Simulation summary

We ran MACE-MPA-0 (machine-learned potential) on SbO2 [Pna21] and found that its formation energy is -1.6 eV per atom. Experimentally, it has a formation enthalpy of -907.5 kJ/mol for Sb2O4, or -1.568 eV/atom (cervantite, 298.15 K).
We ran r²SCAN on Ga₁₃Ge₂ [R3̄m] and found that its formation energy is 0.1 eV per atom.
We ran SevenNet-0 (machine-learned potential) on Hg2Cd2S3Se [P3m1] (-1.5% biaxial strain in the (11-20) plane, other dimensions held) and found that its E_strained − E_unstrained is 4.137 meV/atom and its mean in-plane normal stress in the tension-positive convention is -1.653 GPa.
When SnSi2 [P3m1] (-2.4% biaxial strain in the (0001) plane) is calculated with CHGNet 0.3.0 (machine-learned potential) (remark: doubtful: it relaxed to a cell whose proportions differ from the given one's by over 8%), the mean atomic volume is 24 Å3/atom.
We ran MACE-MPA-0 (machine-learned potential) on MnFe₂Ni₃ [C2/m] (-1% axial strain in the [100] direction) and found that its mean atomic volume is 11 Å3/atom.
We ran LDA on CdSn₅S₆ [Pm] (+1.5% (010) biaxial strain, out-of-plane dimension fixed) and found that its conduction-band effective mass is 0.32 m0.
We ran GGA-PBEsol on MnFe3 [Pm-3m] (remark: doubtful) and found that its computed bandgap energy is 0.0 eV.
We ran PET-OMat-S (machine-learned potential) on PdMoS4 [Imma] and found that its mean atomic volume is 20 Å3/atom.
When PbSi₃C₄ [Amm2] (Imm2 atomic arrangement) is calculated with r²SCAN, the computed bandgap energy is 0.9 eV.
We ran GGA-PBE on CaMn₂Sb₂ [P3̄m1] and found that its lowest zone-center optical phonon frequency (negative if imaginary) is 57.78 1/cm.
When Ac [Fm3̄m] is calculated with r²SCAN, the Poisson's ratio (Voigt–Reuss–Hill average) is 0.286, the longitudinal wave velocity of the polycrystalline aggregate is 2.141 km s⁻¹, the transverse wave speed c_T in a polycrystalline solid is 1.172 km s⁻¹ and the elastic Debye temperature θ_D is 108.5 K.
When Hg2SeTe [P-4m2] is calculated with LDA, the mean atomic volume is 31 Å3/atom.
We ran PET-MAD-S 1.6 (machine-learned potential) on Ga₃AlP₂Sb₂ [Amm2] (remark: without LO-TO splitting) and found that its highest optical phonon frequency at Γ is 383 1/cm.
We ran r²SCAN on CaPbHf₂O₆ [P4/mmm] and found that its C33 is 361.7 GPa, its C44 is 64.77 GPa, its Poisson's ratio (Voigt–Reuss–Hill average) is 0.280, its longitudinal wave velocity of the polycrystalline aggregate is 5.962 km s⁻¹, its transverse wave speed c_T in a polycrystalline solid is 3.295 km s⁻¹ and its elastic Debye temperature θ_D is 455.3 K.
When Al₃NAs₂ [P3m1] is calculated with PBE+D2, the mean atomic volume is 18 Å3/atom.
We ran r²SCAN on Sr₃Ru₂O₇ [I4/mmm] and found that its magnetic moment is 0.3 Bohr magnetons per atom.
When Se₃Cl₂ [P2₁/c] (-2.4% axial strain in the [100] direction) is calculated with PBE+D3(BJ), the mean atomic volume is 25 Å3/atom.
We ran GGA-PBEsol on wurtzite AlSb and found that its formation energy is -0.1 eV per atom. Experiment gives AlSb (F-43m) a formation enthalpy of -50.4 kJ/mol, or -0.261 eV/atom (298 K).
We ran SevenNet-l3i5 (machine-learned potential) on Hf₄TiCN₄ [R3m] (+1.5% axial strain in the [112̄0] direction) and found that its E_strained − E_unstrained is 2.398 meV/atom and its tension-positive uniaxial stress is 4.474 GPa.
We ran MACE-MPA-0 (machine-learned potential) on Mg₃CdZn₂O₆ [Cm] (biaxially strained by +1.2% in the (001) plane) and found that its mean atomic volume is 13 Å3/atom.
When InAs [Immm] is calculated with PET-MAD-S 1.6 (machine-learned potential), the mean atomic volume is 23 Å3/atom. As measured, InAs (F-43m) has a volume of 27.79 Å³/atom (diffraction).
When GeZr2O6 [C2] is calculated with GGA-PBEsol (remark: doubtful), the hole effective mass (harmonic mean over directions) is 4.754 m0.
When MoSi2-type Au₂Al (under an applied pressure of 8 GPa) is calculated with GGA-PBEsol, the lowest zone-center optical phonon frequency (negative if imaginary) is 105.3 1/cm.
When RuNiSi₂ [P2₁] (uniaxial strain ∥ [001]: -3%, transverse dimensions constant) is calculated with GGA-PBEsol, the mean NN distance is 2.338 angstrom, the minimum first-shell distance around Ru is 2.362 angstrom and the maximum first-shell bond length around ruthenium is 2.882 angstrom.
We ran HSEsol on LaScBr₄Cl₂ [Pm] and found that its computed minimum direct band gap is 3.597 eV.
We ran GGA-PBE on Rb₃MnF₆ [I4/mmm] and found that its magnetic moment is 0.4 Bohr magnetons per atom.
We ran HSE on O1-NiO₂ (+1.5% (0001) biaxial strain, out-of-plane dimension fixed) and found that its computed minimum direct band gap is 2.409 eV.
We ran HSE on ScTaO₄ [P4̄m2] and found that its computed minimum direct band gap is 4.397 eV.
When ZrWAg₂S₄ [P3m1] (under an applied pressure of 1.5 GPa) is calculated with PET-OMat-S+D3(BJ) (machine-learned potential), the mean atomic volume is 18 Å3/atom.
We ran revPBE+D3(BJ) on LiCaSn [P6₃/mmc] (remark: doubtful) and found that its average DOS within approximately ±0.2 eV of the Fermi level is 0.535 states/eV per atom.
When MgZnSe₂ [P3m1] (biaxially strained by -0.8% in the (0001) plane) is calculated with GGA-PBEsol, the static ε_r is 9.
When Hf₂Nb₂CN₃ [Pm] (biaxially strained by -0.75% in the (001) plane) is calculated with GGA-PBEsol, the mean atomic volume is 11 Å3/atom.